First-principles data

- Lu3Fe4Ge4 in Immm: DFT-r2SCAN site magnetic moment (max.) 2.60 μ_B, magnetisation μ0M 0.00 T, absolute DOS spin polarization at EF 0.00 %, energy by which FM order is favored over the best competing order -73 meV per magnetic atom
- calcite-type InBO3 in R-3c, rhombohedral: perturbation theory for the dielectric response (r²SCAN) optical dielectric constant entering the Fröhlich polaron model 3.42
- gamma-Ni2SiO4(100) slab: r²SCAN+U (remark: may be polar) surface energy 2.41 J/m2
- orthorhombic MoZn3N4 in Pmn21, orthorhombic: DFT-HSE06 volume per atom 12.2 Å³/atom [observed: volume 12.33 Å³/atom (295 K, diffraction)]
- FeCoGa4 in I4/mmm: DFT-r2SCAN average energy of a set of vacancies 1.33 eV
- orthorhombic MgSeO4(001) slab in Cmcm, orthorhombic: DFT-r2SCAN surface energy 0.77 J/m2
- cubic Nb6GeSb in Pm-3, cubic: DFT-r2SCAN volume per atom 17.8 Å³/atom
- orthorhombic SF4 in P212121, orthorhombic: r²SCAN+rVV10 formation enthalpy -1.78 eV atom⁻¹
- triclinic Ga2KPS6 in P1, triclinic: DFT-HSE06 calculated direct gap Eg^dir 4.13 eV, calculated band gap with SOC 4.02 eV, D_calc 2.76 g/cm³, decomposition energy (negative if stable) 9 meV per atom
- beta-NaFeO2-type ZnGeN2: r²SCAN+rVV10 net spin moment 0.00 μB per atom
- Cu2SiSe3 in Imm2: r²SCAN+rVV10 particle elongation (Gibbs–Wulff construction) 1.15, flatness of the minimum-surface-energy crystal shape 1.218, percentage area of the main crystallographic form in the equilibrium habit 28 %, Wulff-averaged surface energy 0.46 J/m2, nanoparticle formation energy (size 5 nm) -0.258 eV atom⁻¹, sphericity of the Wulff shape 0.90
- tetragonal V2La3N6(103) slab in I4/mmm, tetragonal, slab: large: DFT-r2SCAN O adsorption energy (r2SCAN) -2.504 eV
- hexagonal Co17Zr2 in P63/mmc, hexagonal: DFT-r2SCAN shear modulus μ 77 GPa, E-modulus 203 GPa
- tetragonal AlFe5Mn2(001) slab in P4/mmm, tetragonal, slab: large: DFT-r2SCAN H adsorption energy (r2SCAN) -0.926 eV
- orthorhombic HgMg2Li3 in Amm2, orthorhombic: r²SCAN+rVV10 volume per atom 18.6 Å³/atom
- orthorhombic B2Te3 in Imm2, orthorhombic: r²SCAN+rVV10 net spin moment 0.00 μB per atom
- orthorhombic Rh3BaGe2 in Imma, orthorhombic: DFT-r2SCAN net spin moment 0.00 μB per atom
- orthorhombic ZrP2O7 in Pnnm, orthorhombic: DFT-r2SCAN STH level depth 2.39 eV, self-trapped hole (STH) binding energy 0.891 eV
- orthorhombic Al2Tc in Fddd, orthorhombic: DFT-r2SCAN volume per atom 14.3 Å³/atom
- cubic Sn4Pt3U3 in I-43d, cubic: DFT-r2SCAN volume per atom 23.5 Å³/atom
- Ho2Al3 in Fdd2, (131) surface: DFT-r2SCAN surface energy 1.37 J/m2
- cubic HoBa2SbO6 in Fm-3m, cubic: r²SCAN+rVV10 volume per atom 14.7 Å³/atom
- β-Mn-type Al2Mo3C: r²SCAN+rVV10 K0 237 GPa [observed: bulk modulus 221 GPa]
- monoclinic Al3Ag7 in C2/m, monoclinic: DFT-r2SCAN net spin moment 0.00 μB per atom
- hexagonal Al3Ta2Hf2(0001) slab in P6/mmm, hexagonal, slab: large: DFT-r2SCAN S adsorption energy (r2SCAN) -4.20 eV
- La2IrCu3 in Pmmn, (120) surface: DFT-r2SCAN work function φ 3.00 eV
- monoclinic Ga3Cu7La2(001) slab in P2/m, monoclinic: DFT-r2SCAN (remark: on the LaGa side of (001), C next to La, H to Ga and La) kinetic barrier to dissociation of surface-bound CH4 with the r2SCAN meta-GGA 1.05 eV, r²SCAN barrier height Eb for dissociative chemisorption of gaseous CH4 0.883 eV, transition-state energy ETS for dissociative adsorption of CH4 (r²SCAN) 0.88 eV
- triclinic MoNb2O8 in P1, triclinic: G0W0@r²SCAN (with r²SCAN's spin-orbit coupling added) calculated min. direct gap (G0W0, incl. SOC) 4.13 eV, calculated offset of the smallest direct gap above the band gap in G0W0 with SOC 0.47 eV
- monoclinic GaBi2O5(001) slab in C2/c, monoclinic: DFT-r2SCAN work function φ 5.64 eV
- tetragonal Sn3In8RuMg4As16 in I-4m2, tetragonal: DFT-HSE06 calculated Eg 1.07 eV
- tetragonal Fe2Ba3O6 in I4/mmm, tetragonal, neutral Fe vacancy defect: DFT-r2SCAN change in net magnetic moment per vacancy 2 μ_B
- monoclinic Y2Ba2O5 in C2/m, monoclinic, Fe at an interstitial site: DFT-r2SCAN (remark: for that concentration alone, with the framework broken) single-atom iron binding energy in the host -3.32 eV